## monoclinic Pb2RuKO6 (0 1 0) (P2_1/c), 12.5 Å thick film
hybrid DFT (HSE06) results
calculated band gap Eg: 0.0 eV

## Cs2NaScH6, (110) film, about 9 Å thick, with F for the outermost H
hybrid DFT (HSE06) results
calculated band gap Eg: 4.2 eV

## Sn4Ge4SeS3Te4 (Cm)
hybrid DFT (HSE06) results
calculated band gap Eg: 0.8 eV

## orthorhombic Al2IrSc (0 0 1) (Cmcm), 14.0 Å thick film
TM results
calculated band gap Eg: 0.0 eV

## orthorhombic NiLa2O4 (Cmce)
hybrid DFT (HSE06) results
remark: doubtful: the run may have ended in a false, metastable or unconverged electronic or spin state
calculated band gap Eg: 0.0 eV
experiment: band gap = 4.0 eV (charge-transfer gap from optical and X-ray absorption spectra)

## orthorhombic ZrHf5P2As2 (Amm2)
MS0 results
calculated band gap Eg: 0.0 eV

## rhombohedral Ni3Ge2 (0001) (R-3m), 18.3 Å thick film
HISS results
calculated band gap Eg: 0.0 eV

## orthorhombic MgSrGe (0 0 1) (Pnma), 8.5 Å thick film
HISS results
calculated band gap Eg: 0.4 eV

## Ni8Sb (I4/mmm), (001) surface, 3.6 Å film
hybrid DFT (HSE06) results
calculated band gap Eg: 0.0 eV

## tetragonal AlNi2TaGe2 (I4mm)
SCAN results
calculated band gap Eg: 0.0 eV

## tetragonal ZnPt2ScLa (I-4m2)
r²SCAN+rVV10 results
calculated band gap Eg: 0.0 eV

## wurtzite boron monoarsenide (P6_3mc)
hybrid DFT (HSE06) results
calculated band gap Eg: 1.8 eV
experiment: BAs (zincblende, F-43m): band gap = 1.82 eV

## hexagonal ZnNiLa (P-62m)
LAK results
calculated band gap Eg: 0.0 eV

## orthorhombic Cu4Au (0 1 0) (Immm), 3.5 Å thick film
r²SCAN+D4 results
calculated band gap Eg: 0.0 eV

## rhombohedral Zr3N (11-20) (R-3c), 14.0 Å thick film
HSEsol results
calculated band gap Eg: 0.0 eV

## SrSbO2Cl (P21/m)
WC results
calculated band gap Eg: 3.4 eV

## Nb4CrSi3, (101) film, about 9 Å thick, with Ta for the outermost Nb
WC results
calculated band gap Eg: 0.0 eV

## hexagonal Ag2LaMg (P6_3/mmc)
MS-B86bl results
calculated band gap Eg: 0.0 eV

## monoclinic Cu3Ag2F8 (1 1 0) (C2/m), 15.3 Å thick film
DFT (r2SCAN) results
remark: doubtful: the cells may differ in a second way, such as a distortion that only some of them made, so their differences needn't come from the stated change
calculated band gap Eg: 0.8 eV

## orthorhombic PtTa5 (0 1 0) (Cmmm), 20.2 Å thick film
DFT (PBEsol) results
calculated band gap Eg: 0.0 eV

## tetragonal CrTi4N5 (1 1 0) (I4/mmm), 8.4 Å thick film
hybrid DFT (HSE06) results
remark: not the ground state
calculated band gap Eg: 0.0 eV

## MgSc4Ag5 (P4/mmm), (101) surface, 9.8 Å film
r²SCAN+D3(BJ)-ATM results
calculated band gap Eg: 0.0 eV

## fluorite-type mercury difluoride (1 1 0), 15.7 Å thick film
hybrid DFT (HSE06) results
calculated band gap Eg: 2.8 eV

## tetragonal InY4Se3 (I4/mmm)
HSEsol results
calculated band gap Eg: 0.0 eV

## cubic AlTl2NaF6 (1 1 0) (Fm-3m), 5.9 Å thick film
hybrid DFT (HSE06) results
calculated band gap Eg: 5.4 eV

## cubic GaCuPdHf (1 1 0) (F-43m), 4.4 Å thick film
hybrid DFT (HSE06) results
calculated band gap Eg: 0.0 eV

## monoclinic Zr5ScN6 (0 1 0) (C2/m), 14.5 Å thick film
r²SCAN+D3(BJ) results
calculated band gap Eg: 0.0 eV

## monoclinic NbMoVS6 (Cm), atomically thin sheet, 1L nanosheet
r²SCAN-L results
remark: doubtful: the gap is so narrow that the bands may be crossed or inverted
calculated band gap Eg: 0.1 eV

## rhombohedral AgRbF2 (10-10) (R-3m), 3.5 Å thick film
DFT-LDA results
calculated band gap Eg: 1.9 eV

## tetragonal Sn4CuCo (P4/mmm)
hybrid DFT (HSE06) results
calculated band gap Eg: 0.0 eV

## orthorhombic PbCdRb2 (Cmcm)
DFT (r2SCAN) results
calculated band gap Eg: 0.3 eV

## Heusler AlPd2Ti (1 1 0) (Fm-3m), 10.9 Å thick film
hybrid DFT (HSE06) results
calculated band gap Eg: 0.0 eV